Calculated properties

r2SCAN predicts that Cd2Zn3S2Se3 (space group #44) (ε_biax = +1.5% in the (001) plane) (remark: without LO-TO splitting) has a top zone-centre optical mode of 293 1/cm.

HSE06 gives NbVRe2 (space group #225) (remark: without LO-TO splitting) a top zone-centre optical mode of 275 1/cm.

PBEsol gives SrPtO3 (space group #63) (remark: without LO-TO splitting) a top zone-centre optical mode of 621 1/cm.

PBEsol predicts that MnRe3Ga4Si4 (space group #107) (-1.5% strain applied along the [110] axis) (remark: without LO-TO splitting) has a top zone-centre optical mode of 446 1/cm.

HSE06 gives ZrIrLiAl (space group #216) (remark: without LO-TO splitting) a top zone-centre optical mode of 430 1/cm.

PBEsol gives Ti3Mo3IrCu (space group #146) (remark: without LO-TO splitting) a top zone-centre optical mode of 337 1/cm.

optPBE-vdW predicts that CsCl-type potassium hydride (ε_biax = +1.2% in the (001) plane) (remark: without LO-TO splitting) has a top zone-centre optical mode of 387 1/cm.

PBEsol gives Bi5SbWO12 (space group #1) (ε_biax = +4.5% in the (010) plane) (remark: without LO-TO splitting) a top zone-centre optical mode of 807 1/cm.

PBEsol predicts that V4GaSnC2 (space group #187) (remark: without LO-TO splitting) has a top zone-centre optical mode of 698 1/cm.

MACE-MPA-0 (machine-learned potential) predicts that Hf3NbAl2 (space group #164) (remark: without LO-TO splitting) has a top zone-centre optical mode of 308 1/cm.

PBEsol gives delafossite ScCuO2 (space group #166) (ε_biax = +1.5% in the (11-20) plane) (remark: without LO-TO splitting) a top zone-centre optical mode of 665 1/cm.

r2SCAN gives Ga3AlSbP3 (space group #6) (keeping the Ga3AlSbAs3 lattice) (remark: without LO-TO splitting) a top zone-centre optical mode of 356 1/cm.

N12 gives TaCuGaAl (space group #47) (remark: without LO-TO splitting) a top zone-centre optical mode of 359 1/cm.

HSE06 gives PtAl6 (space group #12) (remark: without LO-TO splitting) a top zone-centre optical mode of 365 1/cm.

r2SCAN+D3(BJ) predicts that silicon monophosphide (space group #12) (remark: without LO-TO splitting) has a top zone-centre optical mode of 556 1/cm. Measurements on SiP (Cmc21) find a highest zone-centre phonon of 554 cm⁻¹ (polarised Raman).

MACE-MPA-0 (machine-learned potential) predicts that LiScIrAs (space group #216) (remark: without LO-TO splitting) has a top zone-centre optical mode of 332 1/cm.